Computed values

PBEsol gives NaLiTi2O4 in C2/m a density of states within about 0.4 eV of the Fermi energy of 0.468 states/eV per atom.
WC predicts that a silicon atom occupying a nitrogen lattice site (Si(N)) in wurtzite H4NF (1/6 substitution) has a total spin moment ms of the cell of 1 μB and a maximum spin magnetic moment on a single atom of 0.147 μB.
PBE+D3(BJ) predicts that the neutral molybdenum vacancy (V(Mo)) (next to 6 Se) in Mo2W2Se7Te in P3m1 (36-atom host supercell) (remark: doubtful: the moment doesn't fit the electron count, so bands are partly filled on this k-mesh) has a calculated electronic gap between occupied and empty levels of 0.000 eV.
PBEsol gives the Mg3H2Cl4 (100) surface in I4/mmm (thickness t = 7.3 Å) a valence band maximum below the vacuum level of 7.36 eV.
LDA predicts that the α-quartz germania (0001) surface in P3121 (thickness t = 7.5 Å) has a surface energy of 0.98 J m-2.
WC gives Ga3AlN4 in Cm (remark: doubtful: it includes the strain energy of another functional's geometry) a formation enthalpy of -0.96 eV per atom.
r2SCAN predicts that the neutral sulfur vacancy (V(S)) (site 3 of 3) in Zn3CdS3Se in Cm (biaxial ε∥ = +1.6%, (001) plane in the ordered lattice's basis, cell size 32 atoms, μi at pure-element values) has an E_f of 3.65 eV.
r2SCAN+D3(BJ) predicts that the ZnNa6Ge2 (010) surface in C2/m (thickness t = 10.4 Å) (remark: doubtful) has an E_vac − EF of 3.12 eV.
Experimentally, In0.8Ga0.2As (alloy, F-43m) has a band gap of 0.51 eV (film, 300 K, direct, epitaxial single crystal on (100) GaAs, n = 1e17 to 1e18 cm-3, electroreflectance). PBEsol+D3 gives ordered In0.8Ga0.2As in Imm2 a calculated energy band gap of 0.00 eV.
PW91 gives a sodium atom occupying a copper lattice site (Na(Cu)) in copper ferrite (CuFe2O4) in I41/amd (1/4 substitution) a density of states within about 0.4 eV of the Fermi energy of 0.745 states/eV per atom, a DOS spin polarization near EF of -92.24 %, a total spin moment ms of the cell of 12 μB and a maximum spin magnetic moment on a single atom of 1.393 μB.
PBEsol predicts that the CsCl-type cesium hydride (110) surface (thickness t = 5.4 Å) has a valence band maximum below the vacuum level of 2.86 eV.
PBE predicts that a (311)-oriented film of rhodium metal (Rh) (ca. 11 Å thick, outermost rhodium exchanged for cobalt) has an E_vac − EF of 4.49 eV.
WC gives the CuAu2 (0001) surface in P-3m1 (thickness t = 20.1 Å) a density of states within about 0.2 eV of the Fermi energy of 0.293 states/eV per atom.
As measured, Si (P63/mmc) has an optical gap of 1.2 eV (4H, single crystal). PBE0@PBE predicts that hexagonal diamond silicon in P63/mmc has a calculated energy band gap of 1.58 eV.
PBE gives Cu substituting for Au (2-fold site) in Au2P3 in C2/m (1 in 12) a calculated electronic gap between occupied and empty levels of 0.000 eV.
PBEsol+D3 predicts that the 4H-zinc sulphide (10-10) surface in P63mc (thickness t = 16.7 Å) (remark: doubtful: it includes the strain energy of another functional's geometry) has a surface energy of 0.90 J m-2.
Experimentally, LaGaO3 (Pnma) has a volume of 11.78 Å³/atom (diffraction). PBEsol predicts that lanthanum gallate (LaGaO3) in Imma has a volume of 11.7 Å³ per atom.
PBEsol+U predicts that Zn substituting for Cr in CrF3 in R-3c (1 in 8) has a total spin moment ms of the cell of 20 μB and a maximum spin magnetic moment on a single atom of 2.874 μB.
r2SCAN gives a tellurium atom occupying an arsenic lattice site (Te(As)) in chalcopyrite magnesium silicon arsenide (1/16 substitution) a substitutional energy of 1.27 eV.
MACE-MPA-0 (machine-learned potential) predicts that Si5C3Sn2 in Cm has a formation enthalpy of 0.17 eV per atom.
PBE gives TaNb2N3 in R32 a volume of 10.9 Å³ per atom.
HSE06 gives the ordered Al0.75In0.25N (010) surface in Cm (thickness t = 8.0 Å) a valence band maximum below the vacuum level of 6.09 eV.
r2SCAN gives HgCd4TeSe4 in Cm a directionally averaged hole effective mass (harmonic mean) of 0.174 m_0 and a mixing energy relative to Cd4HgTe5 and Cd4HgSe5 in the Imm2 structure of 11.90 meV atom⁻¹.
r2SCAN predicts that the (101) surface of diiron boride (Fe2B) in I4/mcm (thickness t = 8.0 Å) has a magnetic moment of 1.59 μB/atom.